Formula	Symmetry	System	Theory	Cell volume per atom [Å³ per atom]	experimental value
Be<sub>4</sub>CdTe<sub>5</sub>	I-4m2, No. 119	+1.6% uniaxial strain along [001]	r²SCAN	25.0	-
Ga<sub>6</sub>N<sub>2</sub>P<sub>3</sub>As	P3m1, No. 156	-	r2SCAN+rVV10+SOC	17.4	-
h-BN	P63/mmc	at 6 GPa	r2SCAN+rVV10	7.9	BN (P63/mmc) at ambient pressure: volume 9.04 Å³/atom (diffraction)
Hf2W3VC6	P3m1	-	HSE06	10.6	-
Cd<sub>3</sub>Se<sub>2</sub>Te	Imm2, No. 44	-	HSE06	31.0	-
Pb<sub>3</sub>Sn<sub>3</sub>S<sub>4</sub>Se<sub>2</sub>	P3m1, No. 156	+2% uniaxial strain along [0001]	N12	26.4	-
SC16 gallium arsenide	Pa-3, No. 205	+3% uniaxial strain along [001]	r2SCAN50	20.8	unstrained GaAs (F-43m): volume 22.59 Å³/atom (diffraction)
RuGa2	Fddd	-1% biaxial strain in the (100) plane	r2SCAN-L	14.0	-